Simulation summary

We ran r2SCAN meta-GGA on LaY3Al8 (R3m, rhombohedral) and found that its ΔEf is -0.56 eV atom⁻¹.
We ran r2SCAN+U+rVV10 shifted to the HSE06 gap on MnF3·3H2O (P21/c, monoclinic) and found that its RI (long-wavelength limit) is 1.47, its optical dielectric constant is 2.15, its index of refraction at 589 nm is 1.48, its Δn(λ → ∞) is 0.043, its optical anisotropy Δn (589 nm) is 0.050 and its Abbe's number is 40.
We ran r2SCAN meta-GGA on Mg2Pt (Pnma, orthorhombic) and found that its orbital-resolved DOS at EF for Pt 5d (eV⁻¹ per Pt atom) is 0.13.
When LiHfF5 (C2/c, monoclinic) is calculated with r2SCAN meta-GGA, the atomic volume is 14.8 Å^3/atom.
We ran r2SCAN+rVV10 on RbCuHfTeS2 (Cmcm, orthorhombic) and found that its main component Vzz of the EFG tensor at Te is -4.76 ×10²¹ V/m², its (Vxx − Vyy)/Vzz at the Te site is 0.71, its main component Vzz of the EFG tensor at S is 3.29 ×10²¹ V/m², its (Vxx − Vyy)/Vzz at the S site is 0.90, its unsigned quadrupole coupling constant (QCC) of S is 5.52 MHz and its highest pure quadrupole resonance frequency of sulfur is 3.11 MHz.
We ran r2SCAN meta-GGA on Ba8Ag2In (C2/m, monoclinic) and found that its minimum barium–silver bond distance d_min is 3.35 Å and its minimum barium–indium bond distance d_min is 3.76 Å.
We ran r2SCAN meta-GGA on Pd3AgHg2 (Cmmm) and found that its atomic volume is 17.0 Å^3/atom.
When SrLa14Y (P4/mmm) is calculated with r2SCAN meta-GGA, the ΔEf is 0.02 eV atom⁻¹.
We ran r2SCAN+U on V2O3F (Cmcm, orthorhombic) and found that its paramagnetic Curie–Weiss temperature is -31 K. In experiments on V2O3F (rutile, P42/mnm), the Curie-Weiss temperature is -70 K.
When TlCr2OsO8 (Cmmm, orthorhombic) is calculated with r2SCAN+U, the orbital-resolved DOS at EF for Tl 6s (eV⁻¹ per Tl atom) is 0.052, the orbital-resolved DOS at EF for Tl 6p (eV⁻¹ per Tl atom) is 0.036, the orbital-resolved DOS at EF for Cr 3d (eV⁻¹ per Cr atom) is 0.25, the orbital-resolved DOS at EF for Os 5d (eV⁻¹ per Os atom) is 1.32 and the orbital-resolved DOS at EF for O 2p (eV⁻¹ per O atom) is 0.20.
When La6SnSb (P4/mmm, tetragonal) is calculated with r2SCAN meta-GGA, the real part of the dielectric constant at a wavelength of 633 nm is -11 and the imaginary part of the dielectric function at 633 nm is 18.
When SrCrF6 (C2/m, monoclinic) is calculated with r2SCAN+U, the atomic volume is 12.5 Å^3/atom. As measured, SrCrF6 (R-3m) has a volume of 12.52 Å³/atom (diffraction).
We ran r2SCAN+rVV10 on Ba2NiRhBi4 (Amm2, orthorhombic) and found that its atomic volume is 29.0 Å^3/atom.
When RuRh2Pt6 (C2/m, monoclinic) is calculated with r2SCAN meta-GGA, the DOS(EF) (with SOC) is 1.42 per eV per atom and the cohesive energy with SOC is 5.28 eV atom⁻¹.
We ran r2SCAN meta-GGA on Ni2RuAl3 (P4/mmm) and found that its elastic stiffness constant C11 is 285 GPa, its elastic stiffness constant C12 is 149 GPa, its elastic stiffness constant C13 is 120 GPa, its elastic stiffness constant C33 is 343 GPa, its elastic stiffness constant C44 is 121 GPa and its elastic stiffness constant C66 is 136 GPa.
When Sr2Rh3PtGe4 (P-4m2) is calculated with r2SCAN meta-GGA, the main component Vzz of the EFG tensor at Sr is 1.56 ×10²¹ V/m², the (Vxx − Vyy)/Vzz at the Sr site is 0.02, the unsigned quadrupole coupling constant (QCC) of Sr is 11.5 MHz and the highest pure quadrupole resonance frequency of strontium is 1.92 MHz.
We ran r2SCAN meta-GGA on La2YAlC (P4/mmm) and found that its C_abs/V of a small sphere in water (400–700 nm) is 18 μm²/μm³ and its C_abs/V of a small sphere in water (700–1350 nm) is 5.3 μm²/μm³.
We ran r2SCAN+rVV10 shifted to the HSE06 gap on BaAgScTe3 (P21/m, monoclinic) and found that its RI (long-wavelength limit) is 2.93, its optical dielectric constant is 8.59, its index of refraction at 589 nm is 3.55, its Δn(λ → ∞) is 0.139, its optical anisotropy Δn (589 nm) is 0.507 and its absorption threshold for vertical transitions at α = 1 μm⁻¹ is 1.39 eV.
We ran r2SCAN meta-GGA on ScPtIn5 (P4/mmm) and found that its DOS(EF) (with SOC) is 0.40 per eV per atom.
When C12H16Cl2N4Ni (P21/c, monoclinic) is calculated with r2SCAN+rVV10, the energy above hull (E_hull) is 139 meV atom⁻¹, the cohesive energy per atom is 4.68 eV atom⁻¹ and the mass density is 1.67 g cm⁻³.
We ran r2SCAN+U+rVV10 on CsPb3Cu4Cl12 (R32, rhombohedral) and found that its spontaneous magnetization is 0.019 T and its degree of spin polarisation at the Fermi energy is -100 %.
We ran r2SCAN meta-GGA on MgMnZn6 (Pmm2, orthorhombic) and found that its ΔEf is -0.06 eV atom⁻¹.
We ran r2SCAN+rVV10 on KAmGeS4 (P21, monoclinic) and found that its me* at 17° from the ab-plane normal is 7.6 m_0, its me* along b is 12 m_0 and its me* at 17° from a is 14 m_0.
When BaSrInGa (Amm2, orthorhombic) is calculated with r2SCAN meta-GGA, the elastic stiffness constant C11 is 54.0 GPa, the elastic stiffness constant C12 is 20.1 GPa, the elastic stiffness constant C13 is 20.4 GPa, the elastic stiffness constant C22 is 29.3 GPa, the elastic stiffness constant C23 is 18.7 GPa and the elastic stiffness constant C33 is 35.8 GPa.
When CrNi5Rh2 (Pbam) is calculated with r2SCAN meta-GGA, the ρλ along the worst axis is 9.84 ×10⁻¹⁶ Ω m² and the spin polarisation of the current is -27 %.
When Ca2AuSn (Amm2) is calculated with r2SCAN meta-GGA, the DOS(EF) (with SOC) is 0.36 per eV per atom.
We ran r2SCAN meta-GGA on Ti3Fe5 (P4/mmm, tetragonal) and found that its shortest Fe–Fe distance is 2.49 Å and its minimum titanium–iron bond distance d_min is 2.58 Å.
We ran HSE06 hybrid DFT on K4I3Cl (Cmmm, orthorhombic) and found that its calculated energy band gap is 4.86 eV.
We ran r2SCAN meta-GGA on YZnGa (P63/mmc, hexagonal) and found that its CIELAB lightness is 73, its a* is 8, its b* (CIELAB color) is 8 and its CIELAB chroma C* is 11.
When K4Y3ScTe8 (R-3m) is calculated with r2SCAN+rVV10, the main component Vzz of the EFG tensor at Y is 0.57 ×10²¹ V/m², the (Vxx − Vyy)/Vzz at the Y site is 0.09, the main component Vzz of the EFG tensor at Sc is -0.178 ×10²¹ V/m², the (Vxx − Vyy)/Vzz at the Sc site is 0.00, the unsigned quadrupole coupling constant (QCC) of Sc is 0.948 MHz and the highest pure quadrupole resonance frequency of scandium is 0.203 MHz.
We ran r2SCAN meta-GGA on WRh2Pt (Amm2, orthorhombic) and found that its unscreened Drude ħω_p is 3.08 eV, its lowest principal unscreened plasma frequency is 2.52 eV, its solar absorptance αs (opaque) is 37 %, its visible light transmittance of a 10 nm film is 9 %, its hyperbolic bandwidth is 0.00 eV and its avg. Im ε_inter for λ from 800 to 2500 nm is 47.
When LiGaPaBr6 (P-31c, trigonal) is calculated with r2SCAN+rVV10, the spontaneous magnetization is 0.041 T.